Formula & Space group & System & Method & Remark & Result & observed \\
\hline
AlNiCoNb & F-43m & - & DFT-r2SCAN & without LO-TO splitting & maximum zone-center phonon frequency (no LO-TO splitting) 309 cm⁻¹ & - \\
PtNi2Al3 & P4/mmm & - & DFT-PBEsol & - & cell volume per atom 12.6 Å3/atom & - \\
Hg6STe5 & C222 & - & r²SCANh & doubtful: the k-points may have missed a band edge, or a crossing of bands & computed band-gap energy 0.16 eV & - \\
Zn2SbTe & Amm2 & - & DFT-r2SCAN & - & cell volume per atom 23.9 Å3/atom & - \\
ε-InSe & - & +2.4% biaxial strain in the (0001) plane & r²SCANh & - & computed minimum vertical band gap 0.805 eV & unstrained InSe (P-6m2): band gap 1.31 eV (4 K, near-band-edge photoluminescence peak) \\
Ta$_2$PbO$_6$ & P4/mmm & +0.75% uniaxial strain along [001] & WC & - & computed band-gap energy 2.04 eV & - \\
InP & P4$_2$/mnm & - & BLYP & - & cell volume per atom 29.5 Å3/atom & InP (F-43m): volume 25.03 Å³/atom (diffraction) \\
HfSi & Cmcm & - & rev-vdW-DF2 & - & computed band-gap energy 0.00 eV & - \\
YRhH6 & R-3m & - & DFT-HSE06 & - & cell volume per atom 8.1 Å3/atom & - \\
β-WB & Cmcm & +0.5% uniaxial strain along [001] & DFT-HSE06 & - & computed band-gap energy 0.00 eV & unstrained WB (Cmcm): band gap 0 eV (a metal, no gap) \\
CdHg5Te6 & P3m1 & - & HSE12 & - & computed minimum vertical band gap 0.324 eV & - \\
Cd$_3$Mg$_2$S$_2$Se$_3$ & R3m & on the lattice of Mg2Zn3S2Se3 & DFT-HSE06 & - & computed band-gap energy 2.33 eV & - \\
TiNbRu2 & Cmcm & - & DFT-PBEsol & - & lowest zone-center optical phonon frequency (negative if imaginary) 102.3 cm⁻¹ & - \\
Al$_2$MgB$_6$ & P6/mmm & - & TM & - & cell volume per atom 8.6 Å3/atom & - \\
La$_2$Mg$_3$Ba & P4/mmm & - & sX-LDA & - & mean density of states in a window of roughly ±0.2 eV centred on E$_F$ 0.939 states/eV per atom & - \\
GaZn$_2$Ir$_4$Mg & P4/mmm & - & MACE-MPA-0 (machine-learned potential) & - & K$_0$ 192 GPa & - \\
TaNbCN & Imm2 & on the lattice of TaMoCN & DFT-PBEsol & - & electron-phonon coupling parameter 0.728; electron mean free path at room temperature 3.531 nm & - \\
AgLaCs$_2$Br$_6$ & Fm-3m & - & MACE-MPA-0 (machine-learned potential) & without LO-TO splitting & maximum zone-center phonon frequency (no LO-TO splitting) 174 cm⁻¹ & - \\
Sc$_6$Mg$_2$BO & Fm-3m & - & SevenNet-0 (machine-learned potential) & without LO-TO splitting & maximum zone-center phonon frequency (no LO-TO splitting) 514 cm⁻¹ & - \\
Al$_2$GaP$_2$As & I-4m2 & +3% uniaxial strain along [110] & PET-MAD-S 1.6 (machine-learned potential) & - & E$_{strain}$ 4.896 meV/atom; applied uniaxial stress (σ > 0 for tension) 2.537 GPa & - \\
BAl4N2As3 & I-4m2 & - & rVV10 & - & mean density of states in a window of roughly ±0.2 eV centred on E$_F$ 0.205 states/eV per atom & - \\
Mo$_4$WNb & P3m1 & - & optB86b-vdW & - & cell volume per atom 15.9 Å3/atom & - \\
BiGeSbSe$_4$ & R3m & - & r²SCAN+rVV10 & - & lowest zone-center optical phonon frequency (negative if imaginary) 36.28 cm⁻¹ & - \\
Al$_4$PAsSb$_2$ & R3m & - & DFT-r2SCAN & - & E$_f$ -0.41 eV atom⁻¹ & - \\
InSrN & P4/nmm & - & rev-vdW-DF2 & - & computed band-gap energy 0.00 eV & - \\
Sn$_3$SeS$_5$ & P3m1 & - & HSE06+D3(BJ) & - & computed band-gap energy 1.63 eV & - \\
In2TeS4 & I4/m & - & DFT-PBEsol & - & average ε$_∞$ 8.313; static refractive index n(0) averaged over directions 2.883 & - \\
Mg2Hg4Se5S & Cm & +0.75% biaxial strain in the (100) plane & AM05 & - & computed band-gap energy 0.28 eV & - \\
LaCsSe$_2$O$_8$ & P-3m1 & - & DFT-PBEsol & doubtful: two programs disagree under PBEsol & Voigt-Reuss-Hill Poisson ratio ν$_{VRH}$ 0.297; S-wave velocity of the polycrystalline material 1.524 km/s; θ$_D$ from the mean sound velocity 182.1 K & - \\
CuPt & Pm-3m & - & PET-OMat-S (machine-learned potential) & without LO-TO splitting & maximum zone-center phonon frequency (no LO-TO splitting) 203 cm⁻¹ & - \\
InAgNa$_2$Se$_2$ & P-6m2 & - & PET-OMat-S (machine-learned potential) & without LO-TO splitting & maximum zone-center phonon frequency (no LO-TO splitting) 173 cm⁻¹ & - \\
SrO$_2$ & Cmcm & - & GAM & - & lowest zone-center optical phonon frequency (negative if imaginary) 73.02 cm⁻¹; average ε$_∞$ 2.775; static refractive index n(0) averaged over directions 1.666 & - \\